Within r²SCAN, Ti5MoCuGe [Pmm2] (remark: the magnetic order is undecided) is found to have a max. atomic moment of 0.17 μB, a magnetization of 0.00 T, an absolute value of the spin polarization at EF of 0.0 % and a lowest energy among non-FM spin configurations, referenced to FM of -1 meV per magnetic atom.
Sr3RuRh5P6 [C2] was studied in PBEsol, where its electrical resistivity of a square nanowire 8 nm wide at 300 K equals 183.8 μΩ-cm.
LaSbTe4 [P4mm] was studied in PET-MAD, harmonic (on a structure that the potential relaxed and DFT didn't), where its lowest Γ-point optical phonon frequency from a machine-learned potential (negative if imaginary) equals -62 cm⁻¹, its highest Γ-point phonon frequency without LO-TO splitting (machine-learning potential) equals 167 cm⁻¹, its lowest vibrational wavenumber among modes that double the unit cell (machine-learned force field, negative when imaginary) equals -62 cm⁻¹, its imaginary soft-mode frequency from an ML potential (most negative value, 0 if none) equals -62 cm⁻¹ and its highest phonon wavenumber calculated with a machine-learning force field equals 168 cm⁻¹.
Within r2SCAN with spin-orbit coupling, by independent particles and with the shift to HSE06's gap, ScTeCl [Pmmn] (gap: HSE06, wavelength: 589, thickness: 500) is found to have a difference in optical absorption threshold between polarizations including spin-orbit interaction of 0.77 eV, a solar cell efficiency limit η_max at 500 nm absorber thickness including spin-orbit interaction of 19.7 % and an ion-clamped dielectric constant (independent-particle approximation, SOC included) of 6.99.
WReTe2 [Cm] was studied in r2SCAN+rVV10, where its average volume per atom equals 26.3 Å^3/atom.
ZrNbAs [I4/mmm] was studied in r²SCAN, where its crystallographic density Dx equals 7.78 g cm⁻³, its energy of cohesion equals 5.95 eV per atom and its density of states at the Fermi energy equals 0.495 per eV per atom.
TlNdO2 [Fd-3m] was studied in HSE06 (remark: 4f levels left out), where its calculated bandgap energy equals 2.44 eV.
Within phonons alone in r2SCAN, at 300 K, Sr2As [R-3m] is found to have a r2SCAN electron mean free path at 300 K of 8.2 nm.
Within LDA, elpasolite cesium sodium bismuth chloride is found to have a TD-DFT optical penetration depth δp at λ = 30.4 nm of 101.6 nm, a TD-DFT optical penetration depth δp at λ = 58.4 nm of 16.2 nm, a TD-DFT reflectivity R at λ = 30.4 nm of 0.24 %, a TD-DFT reflectivity R at λ = 58.4 nm of 5.5 % and an α⁻¹(30.4 nm)/α⁻¹(58.4 nm) of 6.3.
Within r²SCAN, MgTi2CN2 [P-3m1] is found to have a magnetic moment per atom of 0.00 μ_B/atom.
Within r2SCAN, of the electrons alone, at long wavelengths, Ta3O6N [Cc] is found to have a refraction index of 2.440 and a Δn of 0.179.
Within r²SCAN, Ba2IrO4 [I4/mmm] is found to have a calculated bandgap energy of 0.00 eV. In experiments on Ba2IrO4 (I4/mmm), the band gap is 0.11 eV (film, 295 K, optical absorption edge).